PET-OMAD-S (machine-learned potential) predicts that Pb2CaBiBr2Cl (P4/mmm) has a C44 of 7.33 GPa, a Voigt-Reuss-Hill Poisson ratio ν_VRH of 0.340, a longitudinal wave velocity of the polycrystalline aggregate of 2.811 km s⁻¹, a speed of sound (shear waves, polycrystal) of 1.384 km s⁻¹ and a Debye temperature derived from elastic moduli of 143.1 K.
SOGGA predicts that Ba2Ag (P-3m1) has a lowest zone-centre optic mode frequency (negative when imaginary) of 56.36 1/cm.
GFN1-xTB (tight binding) gives tetragonal AsB2N (P-4m2) (+0.8% uniaxial strain along [001]) a strain energy of 0.657 meV/atom and a longitudinal stress in uniaxial tension (+) or compression (−) of 2.745 GPa.
PBEsol predicts that tetragonal ordered Mg0.25Hg0.75Te (P-4m2) has a lowest zone-centre optic mode frequency (negative when imaginary) of 19.83 1/cm.
LDA gives tetragonal ordered Cd0.25Zn0.75Te (P-4m2) (+0.8% biaxial strain in the (001) plane) a V/N of 29 Å³/atom.
PBEsol gives RbLiGeF6 (P312) (on the lattice of CsLiGeF6) (remark: without LO-TO splitting) a highest optical phonon frequency at Γ of 580 1/cm.
GW (G0W0@HSE06) gives CdHg2ZnS4 (Cm) (-1.5% uniaxial strain along [100], other dimensions held) a calculated lowest direct bandgap of 1.549 eV.
PBEsol gives tetragonal Ge2TaV2Zr (P4mm) a formation energy from the elements of -0.6 eV atom⁻¹.
r2SCAN predicts that tetragonal ordered Ta0.5Nb0.5SiP (P4mm) has a room-temperature resistivity of 49 uOhm cm.
PBEsol gives zinc-blende CdTe (F-43m) a Voigt-Reuss-Hill Poisson ratio ν_VRH of 0.348, a longitudinal wave velocity of the polycrystalline aggregate of 3.233 km s⁻¹, a speed of sound (shear waves, polycrystal) of 1.559 km s⁻¹ and a Debye temperature derived from elastic moduli of 160.5 K. When it is measured, the Poisson's ratio is 0.41 (zincblende), the longitudinal speed of sound is 3.4 km/s (zincblende, 300 K), the transverse speed of sound is 1.7 km/s (zincblende, 300 K) and the Debye temperature is 160 K (zincblende, calorimetric, low-temperature limit).
r2SCAN+SOC gives tetragonal ordered Mg0.5Hg0.5Se (P-4m2) a V/N of 28 Å³/atom.
PET-MAD-S 1.6 (machine-learned potential) gives tetragonal ordered Ag3Ta0.5Nb0.5S4 (P-4m2) a formation energy from the elements of -0.6 eV atom⁻¹.
rSCAN predicts that rhombohedral ordered Zn0.5Mg0.5Se0.25Te0.75 (R3m) has a calculated band gap of 2.0 eV.
PBEsol gives cubic Cu3N (Pm-3m) (+2.25% biaxial strain in the (001) plane) (remark: without LO-TO splitting) a highest optical phonon frequency at Γ of 716 1/cm. When Cu3N (cubic anti-ReO3, Pm-3m) is measured, the highest zone-centre phonon is 629.1 cm⁻¹ (film, FTIR reflectivity and transmissivity).
HSE06 predicts that beta-cristobalite O2Si (I-42d) (remark: without LO-TO splitting) has a highest optical phonon frequency at Γ of 1165 1/cm. Measurements on O2Si (rutile (stishovite), P42/mnm) find a highest zone-centre phonon of 967 cm⁻¹ (Raman scattering).
r2SCAN predicts that tetragonal GaKTe2 (I-42d) has a lowest zone-centre optic mode frequency (negative when imaginary) of 34.02 1/cm.
r2SCAN0 gives chalcopyrite MgN2Si (I-42d) (at 20 GPa) a calculated band gap of 6.1 eV. In the lab, MgN2Si (wurtzite-type superstructure, orthorhombic, Pna21) at ambient pressure shows a band gap of 5.6 eV (powder, X-ray absorption and emission spectroscopy).
mBJ predicts that orthorhombic ordered Mg0.25Hg0.75Se0.5Te0.5 (Cmm2) has a hole conductivity effective mass (directional harmonic mean) of 0.226 m_e.
LDA gives monoclinic Cd4S3SeTe2Zn2 (C2) a calculated band gap of 0.4 eV.
r2SCAN predicts that orthorhombic La2PdPt (Amm2) has a calculated band gap of 0.0 eV.
PET-OMAD-S (machine-learned potential) predicts that Ga5NP3As (Imm2) has a bulk elastic modulus of 87 GPa.
PBEsol+DMFT predicts that CuAgBr2Cl2 (C2) (remark: not the ground state) has a largest local d moment surviving at long times in the paramagnet of 0.012 Bohr magnetons, a largest instantaneous d-shell magnetic moment of 0.205 Bohr magnetons and a QP mass enhancement of 1.000.
LDA gives φ-AgIn2 a formation energy from the elements of -0.1 eV atom⁻¹.
N12 gives VTaO4 (F222) (remark: not the ground state) a magnetic moment of 0.0 Bohr magnetons per atom.